DFT results

BaAu₂SiS₄ (C222₁) / r²SCANh / computed band gap 1.95 eV
Nb₂SnB(0001) surface (P6₃/mmc) / DFT-PBEsol / work function 4.71 eV
CaSiAs₂ (Pna2₁) / r²SCAN, for one domain at 0 K / size of the longitudinal piezoelectric coefficient d along c 6.0 pC/N
TiZnGe (Cmcm) / DFT-r2SCAN / formation energy -0.32 eV/atom
In₄SnBi₄ (I4/m) / r²SCAN+rVV10 / volume 28.7 Å³/atom
Mg₃Bi₂ (I4̄2d) / DFT-r2SCAN / bulk modulus 34 GPa [measured: Mg3Bi2 (trigonal CaAl2Si2-type, P-3m1): bulk modulus 37 GPa (300 K, equation of state fit to powder XRD)]
NiSb₂O₄ (P4₂/mbc) / r²SCAN+U / density 5.75 g/cm³ / energy above competing phases -28 meV/atom
Zr₃Ag (P6₃/mmc) / r²SCAN+rVV10 (remark: the magnetic order is undecided) / largest atomic moment 0.26 μB / magnetisation 0.16 T / size of the spin polarisation at Fermi level 18 % / lead of parallel spins over the best other order -0.2 meV per magnetic atom
Bi₃Ir₈Sb₅Se₅S₃ (R3) / DFT-r2SCAN / computed least direct gap 1.49 eV
Al₂O₃ (Cmc2₁) / DFT-HSE06 / volume 13.2 Å³/atom [measured: Al2O3 (R-3c): volume 8.47 Å³/atom (diffraction)]
ZnTiWO₆ (P2₁) / DFT-r2SCAN / density 5.96 g/cm³ / energy above competing phases 79 meV/atom / cohesive energy 5.92 eV/atom
chalcopyrite MgSnSb₂ / DFT-HSE06 / computed least direct gap 0.98 eV / density 4.63 g/cm³ / energy above competing phases 4 meV/atom